First-principles data

Within WC, a sheet of HfNbS4 (+1% biaxial strain in its plane) is found to have a DOS within ~0.2 eV of E_F of 0.439 states/eV per atom.
Within GGA-PBEsol, Ni3Al (Pmmn) is found to have a DOS within ~0.2 eV of E_F of 1.200 states/eV per atom.
LaNiGa2 (Cmmm) (+1.2% strain applied along the [010] axis) was studied in GGA-PBEsol, where its DOS within ~0.2 eV of E_F equals 0.711 states/eV per atom.
Within GGA-PBE, PtNiGeSi (Pm) (+1.5% strain applied along the [010] axis) is found to have a DOS within ~0.2 eV of E_F of 0.325 states/eV per atom, an energy difference ΔE with respect to the unstrained lattice of 0.832 meV per atom and a uniaxial stress (tension positive) of 1.333 GPa.
PdAuSn8 (C222) (ε_biax = +2% in the (001) plane) was studied in GGA-PBEsol (remark: doubtful: the k-mesh, or the interpolation on it, may be too coarse), where its DOS within ~0.2 eV of E_F equals 0.432 states/eV per atom.
Ag4Rh2HgSi (R3m) (keeping the Li4Rh2HgSi lattice) was studied in GGA-PBE, where its DOS within ~0.2 eV of E_F equals 0.425 states/eV per atom.
Within r²SCAN, Sc2Au2Sn (P4/mbm) is found to have a DOS within ~0.2 eV of E_F of 0.369 states/eV per atom.
Within GGA-PBE, HfCrAlC (P63mc) (keeping the TiCrAlC lattice) is found to have a DOS within ~0.2 eV of E_F of 0.522 states/eV per atom, a spin polarization near the Fermi level of -34.08 % and a maximum site-projected spin moment of 0.553 Bohr magnetons.
Within PBE+D3, ZnGa2As2 (Cmmm) (keeping the MgGa2As2 lattice) (remark: doubtful: the k-mesh, or the interpolation on it, may be too coarse) is found to have a DOS within ~0.2 eV of E_F of 0.426 states/eV per atom.
Al3RhN (Pm-3m) (keeping the Fe3RhN lattice) was studied in DFT-LDA, where its DOS within ~0.2 eV of E_F equals 0.272 states/eV per atom, its modulus of rigidity (Hill average) equals 99.71 GPa, its E_Hill equals 272.5 GPa, its c11 equals 432.9 GPa, its c12 equals 294.0 GPa and its c44 equals 127.1 GPa.
WAsBr (P-6m2) (6 GPa) was studied in DFT-LDA, where its DOS within ~0.2 eV of E_F equals 0.710 states/eV per atom.
Ru2CoNi (P3m1) was studied in GGA-PBEsol, where its DOS within ~0.2 eV of E_F equals 1.175 states/eV per atom, its ⟨v_F⟩ equals 3.124 10⁵ m/s, its spin polarization near the Fermi level equals -22.06 % and its maximum site-projected spin moment equals 1.580 Bohr magnetons.
PtPdAuCd (P2/m) was studied in GGA-PBEsol, where its DOS within ~0.2 eV of E_F equals 0.494 states/eV per atom and its ⟨v_F⟩ equals 5.842 10⁵ m/s.
Mn2FePd3 (Cmmm) was studied in LAK, where its DOS within ~0.2 eV of E_F equals 0.472 states/eV per atom, its spin polarization near the Fermi level equals -56.77 % and its maximum site-projected spin moment equals 3.862 Bohr magnetons.
Within GGA-PBE, rutile-type WO2 is found to have a DOS within ~0.2 eV of E_F of 0.297 states/eV per atom.
Heusler MnCo2Ge was studied in WC, where its DOS within ~0.2 eV of E_F equals 0.316 states/eV per atom, its ⟨v_F⟩ equals 5.098 10⁵ m/s, its spin polarization near the Fermi level equals 98.17 % and its maximum site-projected spin moment equals 2.962 Bohr magnetons. When it is measured, the ordered moment is 3.25 μB (for Mn, XMCD).
Within r²SCAN, CoCuAl (I4mm) (remark: doubtful) is found to have a DOS within ~0.2 eV of E_F of 0.413 states/eV per atom.
Within r²SCAN, Cd4S2SeTe (P4mm) is found to have a DOS within ~0.2 eV of E_F of 0.091 states/eV per atom.
Within r²SCAN, AuCuSn2 (Pmma) (+3% shear strain between [100] and [001]) is found to have a DOS within ~0.2 eV of E_F of 0.332 states/eV per atom.
MnFeTe2 (P-3m1) was studied in GGA-PBE, where its DOS within ~0.2 eV of E_F equals 0.592 states/eV per atom, its spin polarization near the Fermi level equals 6.65 % and its maximum site-projected spin moment equals 3.312 Bohr magnetons.
Within DFT-LDA, GaGeSiO6 (P2) (ε_biax = +1.5% in the (010) plane) is found to have a DOS within ~0.2 eV of E_F of 0.876 states/eV per atom, an energy difference ΔE with respect to the unstrained lattice of 0.915 meV per atom and an average in-plane stress (tensile positive) of 0.789 GPa.
Al2NP (P-4m2) was studied in WC, where its DOS within ~0.2 eV of E_F equals 0.099 states/eV per atom.
Ta2SiN (P4/mmm) was studied in GGA-PBE, where its DOS within ~0.2 eV of E_F equals 0.528 states/eV per atom and its ⟨v_F⟩ equals 6.316 10⁵ m/s.
LaRu2Ge2 (I4/mmm) was studied in DFT-LDA, where its DOS within ~0.2 eV of E_F equals 0.462 states/eV per atom.